DFT results

inverse perovskite strontium lithium hydride, neutral V_H, 40-atom cell, from the pure elements by LDA → formation energy 1.73 eV
NiLaBN [P4/nmm], (001) slab, 7.5 Å film by r²SCAN → work function 2.05 eV
In8Se5S3 [Cm], two-dimensional structure, 1 layer by PBE+D3(BJ) → calculated band gap 1.75 eV
m-hafnia, (001) slab, 10.6 Å film by r²SCAN → electron affinity 2.74 eV [measured: HfO2 (phase not stated): electron affinity = 2.7 eV]
Cd2HgZn3Te6 [P3m1], neutral Cu interstitial, 36-atom cell by PBE → calculated widest gap near the Fermi level 0.263 eV, calculated gap between filled and empty levels 0.000 eV
Rh2O3(II)-type aluminum oxide by HSE06 → calculated band gap 7.11 eV [measured: Al2O3 (R-3c): band gap = 8.8 eV]
Mg4I5Br3 [Cm] by rSCAN → calculated smallest direct gap 4.268 eV
cesium hafnium zirconium bromide Cs4HfZrBr12 [R-3m] by PET-OMat-S+D3(BJ) (machine-learned potential) → volume 35.8 Å³/atom
Ba2TiHfO6 [Fm-3m] by r²SCANh → calculated band gap 3.75 eV [measured: BaHf0.5Ti0.5O3 (alloy, amorphous): optical gap = 4.6 eV (film, spectroscopic ellipsometry)]
magnesium zinc oxide MgZnO2 [R-3m] by LDA → calculated smallest direct gap 2.620 eV [measured: MgZnO2 (alloy, P63mc): band gap = 4.5 eV (film)]
SnSi4CGe4 [Cm], neutral V_Si (site 4 of 4), 30-atom cell by PBEsol → density of states within about 0.4 eV of the Fermi level 0.251 states/eV per atom
silver thallium selenide AgTlSe2 [R3m], (11-20) slab, 6.5 Å film by PBEsol → ionization potential 5.28 eV